| crystal | space group | experiment | method | result |
|---|---|---|---|---|
| orthorhombic cesium mercury tin selenide Cs₂HgSn₃Se₈ | P2₁2₁2₁ | a = 7.92, b = 12.666, c = 18.538 Å (293 K, diffraction, on the paper's own axes) | DFT (r2SCAN) | a 8.067 Å; lattice parameter b 13.093 Å; unit cell dimension c 18.776 Å |
| Ag3VO4 | C2/c | a = 10.176, b = 4.978, c = 10.214 Å (single crystal, 100 K, single-crystal X-ray diffraction, on the paper's own axes) | r2SCANh | a 10.199 Å; lattice parameter b 4.974 Å; unit cell dimension c 10.205 Å; β 115.96 degrees |